C5H4OS3 (P2_1/c, No. 14) / r2SCAN+rVV10 shifted to the HSE06 gap / long-wavelength index of refraction: 1.99 / ε_inf: 3.97 / 589 nm refractive index: 2.07 / long-wavelength birefringence: 0.428 / birefringence (λ = 589 nm): 0.481 / Vd: 17
C29H29NO8S2 (P1, No. 1) / r2SCAN+rVV10 shifted to the HSE06 gap / long-wavelength index of refraction: 1.70 / ε_inf: 2.88 / 589 nm refractive index: 1.73 / long-wavelength birefringence: 0.145 / birefringence (λ = 589 nm): 0.165 / Vd: 29
YSc2GaC (P4/mmm) / r2SCAN meta-GGA / worst-axis ρ0λ: 450 ×10⁻¹⁶ Ω m²
RbTl2InCl6 (R-3) / r2SCAN+rVV10 / mh* (ab plane): 1.9 m_0 / hole eff. mass (c direction): 3.9 m_0
GdIrGe2 (Immm) / r2SCAN meta-GGA / d ln M/d ln V: 0.03 / bulk modulus B: 131 GPa
La2Pt4ZnGa3 (P-4m2, No. 115) / r2SCAN meta-GGA (remark: elastically unstable) / stiffness matrix element C11: 131 GPa / stiffness matrix element C12: 98.8 GPa / stiffness matrix element C13: 118 GPa / stiffness matrix element C33: 161 GPa / stiffness matrix element C44: 44.4 GPa / stiffness matrix element C66: -19.1 GPa
MoN2 (molybdenum dinitride) (P6_3/mmc, No. 194) / r2SCAN meta-GGA / shear modulus G: 217 GPa / modulus of elasticity: 539 GPa / Poisson's ratio σ: 0.24 / density ρ: 7.27 g cm⁻³ / bulk modulus B: 337 GPa / universal elastic anisotropy index: 0.37; vs observed: MoN2 (3-layer polytype, R3m): bulk modulus = 77 GPa (powder, 300 K, synchrotron XRD in diamond-anvil cell)
Zr2S2IBr (Pmm2, No. 25) / HSE06 hybrid DFT / calculated SOC-corrected band gap: 0.00 eV
TlW2MoO8 (P-3m1) / r2SCAN+U / mh* (ab plane): 2.1 m_0
YbB2O4 (Pbcn, No. 60) / r2SCAN meta-GGA / plasma frequency: 0.57 eV / RMS Fermi velocity: 1.45 ×10⁵ m/s / λ × ρ0: 483 ×10⁻¹⁶ Ω m² / minimum plasma frequency: 0.51 eV / maximum plasma frequency: 0.65 eV / ρλ product along the best axis: 395 ×10⁻¹⁶ Ω m²
K3ScNp2Te6 (C2/m, No. 12) / HSE06 hybrid DFT / calculated Eg^dir: 1.75 eV
Ca8Mg2Au (C2/m, No. 12) / r2SCAN meta-GGA / absorption cross section per unit volume of a small sphere in water from 400 to 700 nm: 59 μm²/μm³ / absorption cross section per unit volume of a small sphere in water from 700 to 1350 nm: 5.7 μm²/μm³
CaBi2TaO8 (Cmmm, No. 65) / r2SCAN meta-GGA / plasma frequency: 2.56 eV / RMS Fermi velocity: 4.83 ×10⁵ m/s / λ × ρ0: 36.8 ×10⁻¹⁶ Ω m² / minimum plasma frequency: 1.11 eV / maximum plasma frequency: 3.23 eV / ρλ product along the best axis: 22.8 ×10⁻¹⁶ Ω m²
AcPuO5H (C2/c, No. 15) / r2SCAN meta-GGA / energy above the convex hull: 69 meV/atom / cohesion energy: 5.62 eV/atom / density ρ: 8.02 g cm⁻³ / spin-orbit-corrected formation energy per atom: -2.763 eV/atom
La3Mg4Cu4 (Immm, No. 71) / r2SCAN meta-GGA / minimum magnesium–copper bond distance d_min: 2.68 Å / minimum lanthanum–copper bond distance d_min: 3.05 Å
GdGa (Cmcm, No. 63) / r2SCAN meta-GGA / plasma frequency: 3.39 eV / RMS Fermi velocity: 4.08 ×10⁵ m/s / λ × ρ0: 18.4 ×10⁻¹⁶ Ω m² / minimum plasma frequency: 2.73 eV / maximum plasma frequency: 3.93 eV / ρλ product along the best axis: 14.5 ×10⁻¹⁶ Ω m²
YZnB5O10 (P2_1/c, No. 14) / r2SCAN meta-GGA / b-axis hole effective mass: 4.8 m_0 / hole effective mass at 12° from the normal to the ab plane: 13 m_0 / hole mass 12° off the a-axis: 26 m_0
CdRh2O4 (Fd-3m) / r2SCAN shifted to the HSE06 gap / long-wavelength index of refraction: 2.48 / ε_inf: 6.14 / 589 nm refractive index: 2.65 / Vd: 8.8 / direct absorption onset at α = 1 μm⁻¹: 2.89 eV / calculated absorption threshold measured from the band-gap energy: 0.14 eV
RbSmS4 (P4/nbm, No. 125) / HSE06 hybrid DFT (remark: 4f levels left out) / calculated band-gap energy: 2.03 eV
Ge2MoO6 (C2/c, No. 15) / r2SCAN+U / net spin moment: 0.22 Bohr magnetons per atom
InAlSe2 (Cm, No. 8) / r2SCAN+rVV10 / hole eff. mass (5° from bc-plane normal): 0.41 m_0 / b-axis hole effective mass: 0.58 m_0 / valence-band hole effective mass at an angle of 5° to c: 0.79 m_0
Lu4(Te4O10)(SO4)4 (P-1, No. 2) / r2SCAN meta-GGA / conduction-band density-of-states effective mass: 3.2 m_0 / effective density of states in the conduction band at 300 K: 1.4e+20 cm⁻³ / energy separation to the next conduction band: 0.58 eV / hole eff. mass: 8.4 m_0 / density-of-states mass md* for holes: 8.0 m_0 / valence band effective density of states Nv at 300 K: 5.7e+20 cm⁻³
Co5GaAl2B2 (P4/mbm, No. 127) / r2SCAN meta-GGA / plasma frequency: 1.95 eV / RMS Fermi velocity: 3.26 ×10⁵ m/s / λ × ρ0: 45.3 ×10⁻¹⁶ Ω m² / minimum plasma frequency: 1.57 eV / maximum plasma frequency: 2.55 eV / ρλ product along the best axis: 27.0 ×10⁻¹⁶ Ω m²
Fe3OF5 (Cmmm) / r2SCAN+U / conduction-band density-of-states effective mass: 27 m_0 / effective density of states in the conduction band at 300 K: 3.5e+21 cm⁻³ / energy offset of the next same-spin conduction band: 0.00 eV / density-of-states mass md* for holes: 23 m_0 / valence band effective density of states Nv at 300 K: 2.7e+21 cm⁻³ / spacing between the uppermost valence band and the next one of like spin: 0.22 eV